Simulation summary

formula	space group	case	functional	mean atomic volume [Å3/atom]	expt.
ordered Sn$_{1.5}$Ge$_{0.5}$C	P3m1	-	MACE-MPA-0 (machine-learned potential)	20.0	-
Nb$_2$TaPdSi$_4$	Pm	-	MS2	15.2	-
Ni$_3$Pb$_2$S$_2$	R-3m	biaxially strained by +3% in the (0001) plane	r2SCAN meta-GGA	18.4	unstrained Ni3Pb2S2 (R-3m): volume 17.51 Å³/atom (diffraction)
MoPt$_2$Si$_3$	Pmc2$_1$	uniaxial strain ε = +3% along [100]	r2SCAN meta-GGA	14.9	unstrained MoPt2Si3 (Pmc21): volume 14.57 Å³/atom (293 K, diffraction)
ordered AlP$_{0.5}$Sb$_{0.5}$	P3m1	uniaxial strain ε = -3% along [11-20]	DFT (PBEsol)	24.2	-
Ga$_2$AsBi	P3m1	uniaxial strain ε = -1% along [1-100]	DFT (PBE)	28.3	-
half-Heusler HfNiSi	-	P = 4 GPa	DFT (PBEsol)	15.4	-
PbSnSe$_2$	R-3m	-	MACE-MPA-0 (machine-learned potential)	29.0	-